Calculated properties

Calculations on RbBaP (rubidium barium phosphide) (F-43m) with DFT (PBEsol) yield a shear modulus (Hill average) of 10.02 GPa, a Young's modulus (Hill average) of 26.47 GPa, an elastic constant C11 of 46.47 GPa, an elastic constant C12 of 13.69 GPa and an elastic constant C44 of 7.13 GPa.

Calculations on intermetallic Mn4ZnAl (Cmmm) with r2SCAN meta-GGA yield a density of 7.615 g/cm³, a mean distance to the nearest neighbour of 2.384 Å, a lattice constant a of 3.923 Å, a lattice constant b of 8.837 Å, a lattice constant c of 3.926 Å and a mean distance from the Zn site to its 14 nearest neighbours of 2.642 Å.

Calculations on Mg2AgZn2Hg (C2/m) (+0.75% biaxial strain in the (001) plane) with r2SCAN meta-GGA yield a density of states within about 0.2 eV of the Fermi level of 0.254 states/eV per atom and a mean in-plane stress, positive in tension of 1.140 GPa.

With rVV10+SOC, we obtain for ordered CaGa0.5Al0.5 (R3m) (in the Ba2GaAl lattice) a density of states within about 0.2 eV of the Fermi level of 0.491 states/eV per atom.

With PET-OMat-S (machine-learned potential), we obtain for La2GaAl2Ge (P-6m2) (remark: without LO-TO splitting) a top optical phonon of 336 cm-1.

With PET-OMat-S (machine-learned potential), we obtain for Rh3Cu6InSn2 (C2/m) a lowest optical phonon at the zone centre (negative if imaginary) of 61.82 cm⁻¹.

With MACE-MPA-0 (machine-learned potential), we obtain for TiNb2GaC3 (titanium niobium gallium carbide) (R3m) (remark: without LO-TO splitting) a top optical phonon of 545 cm-1.

With r2SCAN meta-GGA, we obtain for orthorhombic cadmium stannate (+0.75% [001] uniaxial strain) (remark: without LO-TO splitting) a top optical phonon of 609 cm-1.

Calculations on intermetallic Ag2Sn3 (P-3m1) with MACE-MPA-0 (machine-learned potential) (remark: without LO-TO splitting) yield a top optical phonon of 115 cm-1.

With DFT (PBEsol), we obtain for VCoSi (vanadium cobalt silicide) (F-43m) an elastic constant C44 of 118.3 GPa, a Poisson's ratio (Hill average) of 0.272, a longitudinal speed of sound in a polycrystal of 7.791 km/s, a transverse speed of sound in a polycrystal of 4.363 km/s and an elastic Debye temperature of 615.9 K.

Calculations on intermetallic MoRu2 (Cmcm) with HISS+SOC yield a volume of 13.8 Å³/atom.

With PET-OMAD-S (machine-learned potential), we obtain for CdKSbCl6 (P312) an energy of formation of -1.23 eV/atom.

Calculations on ScAlO3 (scandium aluminate) (P21/m) (biaxially strained by +1.5% in the (100) plane) with MACE-MPA-0 (machine-learned potential) yield a volume of 12.4 Å³/atom. As measured, unstrained ScAlO3 (Pnma) has a volume of 9.30 Å³/atom (diffraction).

Calculations on Nb2Mn (I4/mcm) with r2SCAN meta-GGA yield a volume of 16.4 Å³/atom.

Calculations on intermetallic Mo3Ag (Immm) with DFT (PBEsol) yield a volume of 15.7 Å³/atom.

Calculations on CdZn2S2Se (R3m) with PBEsol+D3(BJ) yield a computed band gap of 0.70 eV.

With r2SCAN+D3(BJ), we obtain for Cd6ZrO8 (cadmium zirconium oxide) (Fm-3m) a mean electron mass of 0.22 m_e.

Calculations on Cs3KH4O4 (P1) with r2SCAN meta-GGA yield an energy of formation of -1.40 eV/atom.

With rVV10, we obtain for MoWSSe3 (Pmn21) an energy of formation of -0.63 eV/atom.

Calculations on intermetallic Ta3In (P4/mmm) with HSE12s yield a volume of 18.7 Å³/atom.

With ωB97X, we obtain for Sr2SbAsH2 (Pm) (remark: doubtful: it includes the strain energy of another functional's geometry) an energy of mixing from SrAsH and SrSbH in the P21/m structure of 21.05 meV/atom.

Calculations on CsCl2 (cesium chloride) (I4/mmm) (-1.5% [100] uniaxial strain) with optB88-vdW yield an energy relative to the unstrained cell of 0.358 meV/atom and a uniaxial stress, positive in tension of -0.202 GPa.

With r2SCAN+D3(BJ), we obtain for Hf3Se5Te (R3) an energy of formation of -1.45 eV/atom.

Calculations on SrTeF6 (C2/m) with r2SCAN meta-GGA (remark: without LO-TO splitting) yield a top optical phonon of 562 cm-1.